Simulation summary

Task: estimate the HSE06@PBE result for Mg<sub>4</sub>STe<sub>3</sub> (P-4m2, no. 115).
Answer: computed band gap E<sub>g</sub> 2.84 eV

Q: What does r²SCAN+D3(BJ) give for Bi<sub>3</sub>SbSeTe<sub>5</sub> (Cm, no. 8)?
A: The computed band gap E<sub>g</sub> is 0.64 eV.

Task: estimate the vdW-DF result for NaAuTe (P63/mmc) (-0.5% uniaxial strain along [0001]).
Answer: computed band gap E<sub>g</sub> 0.00 eV

Task: estimate the PBE result for Co<sub>6</sub>FeMn (P4/mmm, no. 123) (-1.6% (110) biaxial strain) (remark: doubtful).
Answer: computed band gap E<sub>g</sub> 0.00 eV

Q: What does PBE0@PBE give for 6H-rubidium magnesium fluoride (-1.2% (0001) biaxial strain)?
A: The computed band gap E<sub>g</sub> is 10.18 eV.

Q: What does PBEsol give for ZnCdS<sub>2</sub> (P-4m2, no. 115) (+1.5% (001) biaxial strain)?
A: The computed band gap E<sub>g</sub> is 1.38 eV.

Task: estimate the PBE result for ordered InGa$_{0.5}$Al$_{0.5}$S$_3$ (P$\bar{6}$m2).
Answer: computed band gap E<sub>g</sub> 0.18 eV

Q: What does r²SCAN give for OsTaLi<sub>2</sub>S<sub>6</sub> (R3, no. 146)?
A: The computed band gap E<sub>g</sub> is 0.00 eV.

Q: What does LAK give for MgZnAsCl (P3m1) (at 4.5 GPa) (remark: doubtful: so small a gap may close between the k-points)?
A: The computed band gap E<sub>g</sub> is 0.09 eV.

Task: estimate the HSE06@PBE result for GeSi<sub>5</sub> (P3m1, no. 156) (+1.5% (0001) biaxial strain).
Answer: computed band gap E<sub>g</sub> 1.01 eV

Q: What does PBEsol give for Cd<sub>5</sub>Se<sub>4</sub>Te (C2/m, no. 12) (at a pressure of 0.5 GPa)?
A: The computed band gap E<sub>g</sub> is 0.00 eV.
In experiments on CdSe0.8Te0.2 (alloy, P63mc), the band gap is 1.56 eV (film, optical absorption).

Task: estimate the GW (G0W0 from PBE) result for 1T-hafnium diselenide (shear strain of +3% between the [11-20] and [0001] directions).
Answer: computed band gap E<sub>g</sub> 0.92 eV
Experimentally, unstrained HfSe2 (P-3m1) has a band gap of 1.1 eV.

Q: What does PBEsol give for BaPbTi2O6 (Amm2)?
A: The computed band gap E<sub>g</sub> is 2.47 eV.

Q: What does PBEsol give for Cr<sub>2</sub>NiSe<sub>4</sub> (Fd-3m, no. 227) (remark: doubtful)?
A: The computed band gap E<sub>g</sub> is 0.00 eV.

Task: estimate the r²SCAN0 result for Mo<sub>2</sub>W<sub>2</sub>S<sub>7</sub>Se (Pm, no. 6) (remark: doubtful: the k-points may have missed a band edge, or a crossing of bands).
Answer: computed band gap E<sub>g</sub> 2.08 eV

Task: estimate the rev-vdW-DF2 result for In<sub>2</sub>Zr<sub>3</sub>Ba<sub>3</sub>C<sub>2</sub> (P-4m2, no. 115).
Answer: computed band gap E<sub>g</sub> 0.00 eV

Task: estimate the r²SCAN result for LiMoN2 (R-3m) (on the lattice of LiMoO2).
Answer: computed band gap E<sub>g</sub> 0.00 eV

Task: estimate the PBE result for Ni<sub>3</sub>CoSi<sub>4</sub> (Pm, no. 6) (+1.5% (010) biaxial strain).
Answer: computed band gap E<sub>g</sub> 0.00 eV

Task: estimate the HSE06@PBE result for orthorhombic ZnSb (Pbca) (at 4 GPa).
Answer: computed band gap E<sub>g</sub> 0.49 eV
As measured, ZnSb (Pbca) at ambient pressure has a band gap of 0.5 eV.

Task: estimate the GW (G0W0 from PBE) result for cubic perovskite strontium titanate (uniaxial ε_[001] = +3%, ε<sub>⊥</sub> = 0).
Answer: computed band gap E<sub>g</sub> 3.04 eV
Experiment gives unstrained SrTiO3 (Pm-3m) a band gap of 3.2 eV (bulk).

Task: estimate the HSE06 result for CuAu-ordered Ga<sub>2</sub>PAs.
Answer: computed band gap E<sub>g</sub> 1.90 eV
As measured, Ga2PAs (alloy, F-43m) has a band gap of 2.0 eV (300 K).

Task: estimate the PBE result for ThCr2Si2-type Rh<sub>2</sub>BaAs<sub>2</sub>.
Answer: computed band gap E<sub>g</sub> 0.00 eV

Task: estimate the BLYP result for VTi<sub>7</sub> (P-6m2, no. 187).
Answer: computed band gap E<sub>g</sub> 0.00 eV

Task: estimate the LDA result for Zn<sub>5</sub>S<sub>4</sub>Se (Immm, no. 71).
Answer: computed band gap E<sub>g</sub> 0.00 eV

Task: estimate the PW91 result for oP10-iron tetraboride.
Answer: computed band gap E<sub>g</sub> 0.00 eV
Measurements on it find a band gap of 0 eV (a metal, no gap).

Q: What does PBE+rVV10L give for a sheet of SnZrTe4 (+2% biaxial strain in its plane)?
A: The computed band gap E<sub>g</sub> is 0.00 eV.

Task: estimate the PBEsol result for AlInO<sub>3</sub> (R3, no. 146) (+0.75% (0001) biaxial strain).
Answer: computed band gap E<sub>g</sub> 2.26 eV

Task: estimate the HSE06@PBE result for MgZn3O4 (Pmm2) (-0.75% biaxial strain in the (001) plane).
Answer: computed band gap E<sub>g</sub> 2.89 eV
In the lab, MgZn3O4 (alloy, P63mc) shows a band gap of 3.83 eV (film, optical absorption).

Q: What does LAK give for SnTi<sub>2</sub>Pb<sub>3</sub>O<sub>9</sub> (Pm, no. 6)?
A: The computed band gap E<sub>g</sub> is 2.67 eV.

Q: What does PBE0@PBE give for SnGeO<sub>4</sub> (Pnc2, no. 30) (-1.5% (001) biaxial strain)?
A: The computed band gap E<sub>g</sub> is 4.15 eV.

Task: estimate the PBE result for CsNaGeCl<sub>6</sub> (F-43m, no. 216) (+0.8% (110) biaxial strain).
Answer: computed band gap E<sub>g</sub> 1.56 eV

Q: What does PBEsol give for AlSc<sub>2</sub>As<sub>3</sub> (P-6m2, no. 187)?
A: The computed band gap E<sub>g</sub> is 0.00 eV.